Calculated properties

Compound, Symmetry, System, Method, Remark, Result, experimental value
ZnAl2O4 spinel, Fd-3m, -, DFT (r2SCAN), -, density 4.62 g/cm³; energy above competing phases -66 meV/atom; cohesive energy 5.76 eV/atom, density = 4.55 g/cm³ (gahnite)
Nb3Co2B6, C2/m, -, "a learned potential, Reuss's bound at 300 K, on a structure that the potential relaxed and DFT didn't", -, Reuss bulk modulus at 300 K by a learned potential 274.2 GPa, -
Zr3O, P-31m, -, DFT (r2SCAN), -, volume 18 Å³/atom, Zr3O (R-3c): volume = 17.83 Å³/atom (diffraction)
GeP2 (germanium diphosphide), Pmc21, "temperature: 300, bands: hse06, carriers: holes, doping: 19", strained cells' stresses (r2SCAN), -, "longitudinal modulus, as AMSET was given it 41 GPa", -
Rb2CrO4 (rubidium chromate), Pnma, -, r2SCAN+rVV10, -, volume 18 Å³/atom, volume = 18.61 Å³/atom (diffraction)
cubic Laves phase HfV2, -, -, DFT (r2SCAN), -, size of the spin polarisation at Fermi level 0.0 %, -
Na2Pt(BO3)2, R-3, -, DFT (r2SCAN), -, formation energy -1.9 eV/atom, -
TiVB4, P6/mmm, -, DFT (r2SCAN), -, resistivity at 300 K of a square wire 8 nm wide in r2SCAN 17.8 μΩ cm, -
Zn2Si2P2O11, C2, -, "a learned potential, which relaxed it where DFT didn't", -, "volume, as a learned potential alone relaxes it 14.10 Å³ per atom", -
RbBiTi2O6, R3, -, DFT (PBEsol), -, calculated least direct gap 2.64 eV, -
KH4ClF4, I41/a, -, r2SCAN+rVV10, -, density 1.72 g/cm³; energy above competing phases 9 meV/atom; cohesive energy 3.32 eV/atom, -
cubic Laves phase YRh2, -, -, DFT (PBEsol), -, net magnetic moment 0.0 μB/atom, -
KBa2In3Br8, P1, -, r2SCAN+rVV10, -, net magnetic moment 0.0 μB/atom, -
CuCd2GaTe4, I-42m, -, hybrid DFT (HSE06), -, calculated least direct gap 1.32 eV; density 5.74 g/cm³; energy above competing phases 21 meV/atom, -
YBO3 (yttrium borate), R-3c, "temperature: 300, grain: 20", "Boltzmann equation in PET-MAD, on a structure that the potential relaxed and DFT didn't", -, share of the lattice thermal conductivity that is tunnelling between modes at 300 K by the Boltzmann equation in a learned potential 6 %; share of the heat-carrying phonons' scattering that is by four-phonon collisions at 300 K by the Boltzmann equation in a learned potential 8 %; free path beyond which half of the heat is carried at 300 K by the Boltzmann equation in a learned potential 14.9 nm; mean lattice thermal conductivity in grains of 20 nm at 300 K by the Boltzmann equation in a learned potential 3.74 W/(m K), -
Na2InSb, I4/mmm, -, DFT (r2SCAN), -, density 4.55 g/cm³; cohesive energy 2.07 eV/atom; states at Fermi level 0.538 per eV per atom, -
NbSnSb, Fmmm, -, r2SCAN+rVV10, -, width of the hyperbolic range of photon energy 0.00 eV; chroma C* 1; lightness L* 77; redness a* 0.00; yellowness b* -1; least plasma energy over polarisations 2.75 eV, -
NaVO2F2, P21, -, "an independent-particle absorption spectrum (r2SCAN, shifted to HSE06's gap)", "by direct transitions alone, 0.59 eV above the indirect gap", photon energy at which absorption reaches 1 per μm 4.45 eV, -
GaAlI2Cl2, Cmcm, -, r2SCAN+D4, -, formation energy -1.1 eV/atom, -
CoNi3Be4, Im-3m, -, DFT (r2SCAN), -, resistivity at 300 K of a square wire 8 nm wide in r2SCAN 26.6 μΩ cm, -
CaB2O2S2, R-3, -, "r2SCAN, on the structure from r2SCAN", -, electronic permittivity in r2SCAN 3.33, -
Li3AlGeO5, C2/c, -, DFT (r2SCAN), -, volume 8 Å³/atom, -
Ta8Nb, I4/mmm, -, DFT (r2SCAN), -, net magnetic moment 0.0 μB/atom, -
TaO(AsO4), P4/n, -, evGW0 from r2SCAN, -, least direct gap by evGW0 6.71 eV, -
Zn2GeSe4, I-42m, -, "r2SCAN, averaged at 300 K", -, mean hole mass 0.89 mₑ, -
NaHfZr2N4, Cmmm, -, DFT (r2SCAN), -, shear modulus 160 GPa; Young's modulus 384 GPa, -
Cs2I3(HF2), C2/m, -, rev-vdW-DF2, -, volume 34 Å³/atom, -
KPaO3, Pm-3m, -, DFT (r2SCAN), -, formation energy -3.4 eV/atom, -
KRhTe2, P-3m1, -, r2SCAN+rVV10, -, formation energy -0.7 eV/atom, -
KCaI3 (potassium calcium iodide), Pnma, -, G0W0 with spin-orbit coupling, -, calculated band gap 5.8 eV, -
Cu2Ge3As4, I-4m2, -, DFT (r2SCAN), -, formation energy 0.0 eV/atom, -
Be(OH)F, P212121, -, r2SCAN+rVV10, -, formation energy -2.5 eV/atom, -